Relaxed structures from a DFT study of 2H-MoSe2 (P63/mmc) with F on 2.08% of the Se sites (6.7×10²⁰ cm⁻³); bulk layered crystal, periodic array of neutral dopants, at the undoped r2SCAN+rVV10 lattice

They can include metastable forms, forms that only their symmetry keeps from distorting, and reference structures, such as a clean host or a free molecule. Many lattices were held, and may come from another functional.

A doped cell (1 F, 24 Mo and 47 Se atoms, net moment 0.9 μB), relaxed in r2SCAN+rVV10 on the undoped crystal's lattice:
72
Lattice="9.916 -5.725 0 0 -11.45 0 0 0 -13.0926" pbc="T T T"
Se 6.611 -13.358 -11.477
Se 1.654 -10.497 -11.481
Se 4.959 -10.496 -11.475
Se 8.263 -10.495 -11.475
Se 0 -7.631 -11.481
Se 3.305 -7.633 -11.477
Se 6.61 -7.634 -11.475
Se 1.653 -4.77 -11.475
Se 4.957 -4.771 -11.475
Se 8.262 -4.772 -11.481
Se 0 -1.908 -11.477
Se 3.306 -1.909 -11.475
Mo 1.652 -12.402 -9.817
Mo 4.959 -12.405 -9.814
Mo 8.265 -12.406 -9.817
Mo 0 -9.542 -9.824
Mo 3.303 -9.542 -9.817
Mo 6.611 -9.542 -9.814
Mo 1.651 -6.681 -9.817
Mo 4.957 -6.68 -9.814
Mo 8.264 -6.677 -9.817
Mo 0 -3.815 -9.814
Mo 3.305 -3.817 -9.814
Mo 6.613 -3.817 -9.817
Se 8.269 -16.217 -8.156
Se 3.304 -13.357 -8.155
Se 6.614 -13.36 -8.155
Se 1.647 -10.492 -8.156
Se 4.956 -10.496 -8.155
Se 8.264 -10.498 -8.155
Se 0 -7.64 -8.156
Se 3.302 -7.635 -8.155
Se 6.612 -7.632 -8.155
Se 1.652 -4.773 -8.155
Se 4.96 -4.771 -8.155
Se 0 -1.905 -8.155
Se 6.665 -15.273 -4.932
Se 1.631 -12.354 -4.932
Se 4.976 -12.415 -4.94
Se 8.296 -12.448 -4.932
Se 3.251 -9.548 -4.932
Se 6.611 -9.542 -4.947
Se 1.62 -6.723 -4.932
Se 4.94 -6.69 -4.94
Se 8.285 -6.629 -4.932
Se 0 -3.796 -4.94
Se 3.305 -3.817 -4.947
F 0 -9.542 -4.528
Mo 3.308 -13.354 -3.287
Mo 6.635 -13.373 -3.272
Mo 4.956 -10.5 -3.287
Mo 8.268 -10.496 -3.287
Mo 3.281 -7.648 -3.272
Mo 6.608 -7.629 -3.287
Mo 1.648 -4.771 -3.287
Mo 4.96 -4.775 -3.287
Mo 0 -1.88 -3.272
Mo 8.296 -16.202 -3.238
Mo 1.62 -10.477 -3.238
Mo 0 -7.671 -3.238
Se 1.668 -12.39 -1.611
Se 4.965 -12.408 -1.626
Se 8.284 -12.398 -1.611
Se 3.301 -9.563 -1.611
Se 0 -9.542 -1.554
Se 6.611 -9.542 -1.628
Se 1.632 -6.673 -1.611
Se 4.951 -6.683 -1.626
Se 8.248 -6.665 -1.611
Se 0 -3.808 -1.626
Se 3.305 -3.817 -1.628
Se 6.615 -3.838 -1.611

A doped cell (1 F, 24 Mo and 47 Se atoms, net moment 1 μB), relaxed in r2SCAN+rVV10 on the undoped crystal's lattice:
72
Lattice="9.916 -5.725 0 0 -11.45 0 0 0 -13.0926" pbc="T T T"
Se 6.611 -13.366 -11.474
Se 1.654 -10.504 -11.477
Se 4.958 -10.503 -11.475
Se 8.264 -10.501 -11.473
Se 0 -7.638 -11.478
Se 3.306 -7.642 -11.474
Se 6.61 -7.641 -11.474
Se 1.653 -4.776 -11.473
Se 4.958 -4.778 -11.474
Se 8.262 -4.778 -11.477
Se 0 -1.915 -11.475
Se 3.306 -1.916 -11.474
Mo 4.959 -12.412 -9.814
Mo 8.265 -12.412 -9.814
Mo 3.304 -9.551 -9.813
Mo 0 -9.549 -9.821
Mo 6.611 -9.549 -9.813
Mo 1.652 -6.687 -9.814
Mo 4.958 -6.687 -9.813
Mo 8.264 -6.685 -9.814
Mo 0 -3.823 -9.813
Mo 3.306 -3.824 -9.813
Mo 6.612 -3.825 -9.813
Mo 1.652 -0.96 -9.815
Se 6.613 -13.367 -8.153
Se 1.646 -10.501 -8.155
Se 4.957 -10.504 -8.153
Se 8.264 -10.505 -8.153
Se 0 -7.647 -8.154
Se 3.303 -7.643 -8.153
Se 6.611 -7.64 -8.154
Se 1.653 -4.78 -8.153
Se 4.96 -4.779 -8.153
Se 8.27 -4.775 -8.154
Se 0 -1.914 -8.154
Se 3.305 -1.915 -8.154
Se 6.669 -15.259 -4.939
Se 1.639 -12.379 -4.942
Se 4.973 -12.403 -4.943
Se 8.31 -12.433 -4.908
Se 3.248 -9.533 -4.938
Se 6.608 -9.537 -4.946
Se 1.608 -6.707 -4.907
Se 4.943 -6.678 -4.942
Se 8.276 -6.654 -4.942
Se 0 -3.805 -4.921
Se 3.308 -3.812 -4.945
F 0 -9.826 -4.561
Mo 8.31 -16.215 -3.274
Mo 6.631 -13.36 -3.276
Mo 3.305 -13.345 -3.293
Mo 1.607 -10.49 -3.273
Mo 4.943 -10.485 -3.295
Mo 8.248 -10.483 -3.267
Mo 3.286 -7.634 -3.274
Mo 6.61 -7.621 -3.292
Mo 1.668 -4.758 -3.266
Mo 4.974 -4.759 -3.294
Mo 0 -1.88 -3.27
Mo 0.001 -7.546 -3.143
Se 1.665 -12.379 -1.618
Se 4.959 -12.396 -1.633
Se 8.225 -12.355 -1.56
Se 3.28 -9.557 -1.63
Se 0 -9.507 -1.589
Se 6.587 -9.52 -1.625
Se 4.958 -6.67 -1.631
Se 8.251 -6.653 -1.618
Se 1.691 -6.629 -1.559
Se -0.001 -3.798 -1.616
Se 3.329 -3.794 -1.625
Se 6.637 -3.831 -1.631
